Calculated properties

crystal  symmetry  case  method  remark  result  observed
Ca2ZrSnO6  P4/mmm  -  MACE-MPA-0 (machine-learned potential)  -  volume 14 Å³/atom  -
W2SSe3  P3m1  -  DFT (LDA)  -  computed smallest direct gap 1.287 eV  -
Pr2SnPb2  P4/mbm  -  PET-OMat-S (machine-learned potential)  without LO-TO splitting  highest zone-center phonon frequency 140 cm-1  -
ordered GeS0.25Se0.5Te0.25  Pm  (001) in-plane biaxial strain of +2%  rev-vdW-DF2  -  hole mass (harmonic mean over directions) 0.487 m_e; energy relative to the unstrained cell 4.725 meV/atom; mean in-plane stress, positive in tension 1.543 GPa  -
HfZrNb3CN4  Imm2  -  DFT-PBE  -  computed band gap 0.0 eV  -
zinc oxide  -  -  DFT (r2SCAN)  -  melting point 2015 K  melting point 1975 °C (wurtzite, bulk)
tetragonal scheelite NaO4I  -  -  DFT-PBE  doubtful  hole mass (harmonic mean over directions) 6.622 m_e  -
MgCo6P4  P-6m2  -  DFT (r2SCAN)  -  lattice constant a 6.500 Å; lattice constant c 3.336 Å; density 6.827 g/cm³; mean distance to the nearest neighbour 2.252 Å; shortest distance from Mg to its first shell of neighbours 2.678 Å; longest distance from Mg to its first shell of neighbours 2.796 Å  a = 6.609, c = 3.38 Å (diffraction)
KPtS6I  P312  (10-10) in-plane biaxial strain of -0.75%  DFT-PBEsol  -  energy relative to the unstrained cell 0.382 meV/atom; mean in-plane stress, positive in tension -0.247 GPa  -
ordered In0.25Ga0.75Te0.5Se0.5  P3m1  -  PET-OMat-S+D3(BJ) (machine-learned potential)  -  shear modulus (Hill average) 17.13 GPa; Young's modulus (Hill average) 42.87 GPa; elastic constant C11 73.07 GPa; elastic constant C12 22.80 GPa; elastic constant C13 11.90 GPa; elastic constant C33 37.00 GPa  -
In4Se3S  -  sheet  DFT (r2SCAN)  -  formation energy -0.7 eV/atom  -
BaPd2Sb2  P4/mmm  (001) in-plane biaxial strain of -2%  DFT (r2SCAN)  -  computed band gap 0.0 eV  -
body-centered cubic platinum  -  -  GFN1-xTB (tight binding)  -  volume 17 Å³/atom  Pt (Fm-3m): volume 15.08 Å³/atom (diffraction)
TaWMoP3  Cm  -  PET-MAD-S 1.6 (machine-learned potential)  -  shear modulus (Hill average) 117.9 GPa; Young's modulus (Hill average) 296.2 GPa  -
RhCo4  R-3m  uniaxially strained by +1% along [0001]  PET-OMat-S (machine-learned potential)  -  energy relative to the unstrained cell 1.170 meV/atom; uniaxial stress, positive in tension 3.207 GPa  -
cubic RbGeBr3  Pm-3m  -  DFT (LDA)  -  lowest optical phonon at the zone centre (negative if imaginary) 16.86 cm⁻¹  -
WTaCN  Pm  ε_biax = +4.5% in the (001) plane, all other strains zero  DFT (r2SCAN)  -  density of states within about 0.4 eV of the Fermi level 0.327 states/eV per atom; energy relative to the unstrained cell 102.2 meV/atom; mean in-plane stress, positive in tension 30.46 GPa  -
Ru2Co3Cu5  P-6m2  ε_biax = +2% in the (10-10) plane, all other strains zero  PET-OMat-S (machine-learned potential)  -  energy relative to the unstrained cell 10.93 meV/atom; mean in-plane stress, positive in tension 6.871 GPa  -
ZrGeSiO6  P2  -  DFT (r2SCAN)  -  density 2.918 g/cm³; mean distance to the nearest neighbour 1.693 Å; lattice constant a 5.313 Å; lattice constant b 6.123 Å; lattice constant c 5.650 Å; β of the conventional cell 117.0 °  -
ferroelectric lithium tantalate  R3c  -  HSEsol  -  computed smallest direct gap 5.182 eV  smallest direct gap 4.9 eV (298 K)
Ba2MgBr6  P-3m1  -  PET-MAD-S 1.6 (machine-learned potential)  -  volume 34 Å³/atom  -
NbSi7C8  P3m1  -  DFT (r2SCAN)  -  density of states within about 0.4 eV of the Fermi level 0.118 states/eV per atom  -
Pd3Co  C2/c  -  PET-OMat-S (machine-learned potential)  -  formation energy 0.0 eV/atom  -
ordered InP0.25As0.75  P-43m  +1.6% strain along [111], no Poisson relaxation  DFT-PBEsol  without LO-TO splitting  highest zone-center phonon frequency 287 cm-1  -